perovskite SmScO$_3$ was studied in revPBE+D3 (remark: of the electrons alone, at long wavelengths), where its refractive index equals 2.19 and its birefringence equals 0.0621. In experiments on SmScO3 (Pnma), the refractive index is 2.07 (film, ellipsometry at 400 nm).

siderite (FeCO$_3$) [R$\bar{3}$c] was studied in HSE06 (remark: of the electrons alone, at long wavelengths), where its refractive index equals 1.78 and its birefringence equals 0.218. When it is measured, the refractive index is 1.79 (siderite, at 589 nm, mean of principal indices) and the size of the birefringence is 0.234 (siderite, at 589 nm).

cubic CdTe was studied in revPBE (remark: of the electrons alone, at long wavelengths), where its refractive index equals 2.98 and its birefringence equals 0.000. Measurements on it find a refractive index of 2.69 (single crystal, typical value).

Within PBE, BaNd$_2$Ti$_3$O$_{10}$ [P2$_1$/m] (remark: of the electrons alone, at long wavelengths) is found to have a refractive index of 2.31 and a birefringence of 0.121.

Within B3LYP, CdI2-type CoBr$_2$ (remark: it relaxed far from the starting structure; of the electrons alone, at long wavelengths) is found to have a refractive index of 1.68 and a birefringence of 0.414.

(NH$_4$)$_6$Sb$_4$(SO$_4$)$_3$F$_{12}$ [P3] was studied in HSEsol (remark: of the electrons alone, at long wavelengths), where its refractive index equals 1.56 and its birefringence equals 0.0119.

Within PBE, thortveitite-type Mn$_2$P$_2$O$_7$ [C2/m] (remark: of the electrons alone, at long wavelengths) is found to have a refractive index of 1.85 and a birefringence of 0.0543. When Mn2P2O7 (C2/m) is measured, the refractive index is 1.695 (at 589 nm).

Ba$_2$YTaO$_6$ [Fm$\bar{3}$m] was studied in BLYP (remark: of the electrons alone, at long wavelengths), where its refractive index equals 2.11 and its birefringence equals 0.000.

Within r2SCAN with independent particles and HSE06's gap, at 589 nm, LiGaO$_2$ [Pna2$_1$] (geometry: r2SCAN) is found to have a refractive index of 1.74 and a birefringence of 0.0124. When it is measured, the refractive index is 1.735 (single crystal, at 1600 nm, greatest principal value, x and z indices not resolved).

BGO (Bi$_4$Ge$_3$O$_{12}$) was studied in LDA (remark: of the electrons alone, at long wavelengths), where its refractive index equals 2.17 and its birefringence equals 0.000. Measurements on Bi4Ge3O12 (I-43d) find a refractive index of 2.15 (quoted scintillator value).

zinc-blende ZnS (geometry: r2SCAN) was studied in r2SCAN with independent particles and r2SCAN's gap, at 589 nm, where its refractive index equals 2.50 and its birefringence equals 0.000. Measurements on ZnS (F-43m) find a refractive index of 2.35 (sphalerite, at 589 nm). Measurements on ZnS (wurtzite, P63mc) find a size of the birefringence of 0.004 (single crystal, at 1400 nm).

Within PBE+D3, 2H-MoSe$_2$ (remark: of the electrons alone, at long wavelengths) is found to have a refractive index of 3.79 and a birefringence of 1.15. In experiments on it, the refractive index is 4.22 and the size of the birefringence is 1.44 (layered, uniaxial, at 1550 nm, optically negative, spectroscopic ellipsometry).

Within r2SCAN with independent particles and HSE06's gap, at 589 nm, Ag$_2$MoO$_4$ [Fd$\bar{3}$m] (geometry: r2SCAN) is found to have a refractive index of 2.27 and a birefringence of 0.000.

ceria (CeO$_2$) [Fm$\bar{3}$m] was studied in HSEsol (remark: of the electrons alone, at long wavelengths), where its refractive index equals 2.39 and its birefringence equals 0.000. Experimentally, it has a refractive index of 2.4.

Within r2SCAN0, rock-salt CaS (remark: of the electrons alone, at long wavelengths) is found to have a refractive index of 2.06 and a birefringence of 0.000.

Within r²SCAN, orthorhombic I [Cmce] (lattice parameters and atomic positions from r2SCAN+rVV10) (remark: of the electrons alone, at long wavelengths) is found to have a refractive index of 3.29 and a birefringence of 2.64. Experimentally, it has a refractive index of 3.34 (at 1800 nm).

Within r2SCAN with independent particles and HSE06's gap, at 589 nm, Bi$_2$O$_2$Se [I4/mmm] (geometry: r2SCAN) is found to have a refractive index of 3.83 and a birefringence of 0.773.

Within r2SCANh, rock-salt LiCl [Fm$\bar{3}$m] (remark: of the electrons alone, at long wavelengths) is found to have a refractive index of 1.67 and a birefringence of 0.000. When it is measured, the refractive index is 1.662 (NaCl type, at 589 nm, 291 K).

Within HSE06, Cs$_2$W$_3$O$_9$(TeO$_3$) [P6$_3$] (remark: of the electrons alone, at long wavelengths) is found to have a refractive index of 1.94 and a birefringence of 0.146.

tellurobismuthite (Bi$_2$Te$_3$) was studied in revPBE (remark: it relaxed far from the starting structure; of the electrons alone, at long wavelengths), where its refractive index equals 3.65 and its birefringence equals 2.47. When it is measured, the refractive index is 9.2 (single crystal, at 11000 nm, 118 K, infrared).

Within r2SCAN with independent particles and r2SCAN's gap, at long wavelengths, beryl (Be$_3$Al$_2$Si$_6$O$_{18}$) (geometry: r2SCAN) is found to have a refractive index of 1.57 and a birefringence of 0.00283. As measured, Be3Al2Si6O18 (P6/mcc) has a refractive index of 1.582 (beryl, single crystal, at 589 nm, mean of the principal indices) and a size of the birefringence of 0.006 (beryl, aquamarine and emerald).

Within PBE+D3, CdCl2-type NiCl2 [R-3m] (remark: D3 may have made this false; of the electrons alone, at long wavelengths) is found to have a refractive index of 2.29 and a birefringence of 0.430.

Ca$_2$AlNbO$_6$ [P2$_1$/c] was studied in PBE0 (remark: of the electrons alone, at long wavelengths), where its refractive index equals 1.99 and its birefringence equals 0.0126.

Within HSEsol, double perovskite Sr$_2$YTaO$_6$ (remark: of the electrons alone, at long wavelengths) is found to have a refractive index of 1.97 and a birefringence of 0.00955.

orthorhombic GeSe was studied in B3LYP (remark: it relaxed far from the starting structure; of the electrons alone, at long wavelengths), where its refractive index equals 2.66 and its birefringence equals 0.669. Experimentally, it has a refractive index of 4.25 (at 589 nm).